r²SCAN gives Sr3LaWN5 (P21/c) a theoretical least direct gap of 2.23 eV.
HSE06 gives monoclinic Sr3La2Sb4 (strontium lanthanum antimonide) (Pc) a theoretical least direct gap of 0.63 eV and a density of 5.39 g/cm³.
HSE06 predicts that monoclinic Pb2HfReO6 (lead hafnium rhenium oxide) (C2/m) has a theoretical least direct gap of 1.56 eV.
HSE06 gives orthorhombic AlMoSiO5 (Pmc2_1) a theoretical least direct gap of 3.38 eV.
r²SCAN+U predicts that Mo8O21 (C2) has a theoretical least direct gap of 0.90 eV.
HSE06 predicts that Cd2Nb2O7 (Fd-3m) has a theoretical least direct gap of 4.01 eV and a theoretical band gap with spin-orbit coupling of 3.54 eV.
r²SCAN+U predicts that tetragonal TlFeCO4 (P4/nmm) has a theoretical least direct gap of 2.11 eV.
HSE06 predicts that monoclinic Na5RuO4 (sodium ruthenium oxide) (C2/m) has a theoretical least direct gap of 3.32 eV.
HSE06 gives Ga3Te4I (C2) a theoretical least direct gap of 1.98 eV.
r²SCAN predicts that orthorhombic MnFeHfN3 (manganese iron hafnium nitride) (Cmc2_1) has a theoretical least direct gap of 1.04 eV.
HSE06 predicts that tetragonal CsMnP (cesium manganese phosphide) (P4/nmm) has a theoretical least direct gap of 1.55 eV.
r²SCAN predicts that monoclinic YAlSiO5 (P2_1/c) has a theoretical least direct gap of 5.74 eV.
HSE06 predicts that Bi2S6O21 (P-1) has a theoretical least direct gap of 6.06 eV.
r²SCAN gives cubic Y3GaO6 (yttrium gallium oxide) (Ia-3) a theoretical least direct gap of 2.48 eV. When Y3GaO6 (Cmc21) is measured, the band gap is 5.49 eV (powder, UV-visible absorption).
HSE06 gives monoclinic Gd2Si2O7 (gadolinium pyrosilicate) (P2_1/c) a theoretical least direct gap of 6.43 eV and a theoretical band gap with spin-orbit coupling of 6.27 eV.
r²SCAN predicts that monoclinic Sr2ZrSe4 (strontium zirconium selenide) (P2_1/c) has a theoretical least direct gap of 1.39 eV.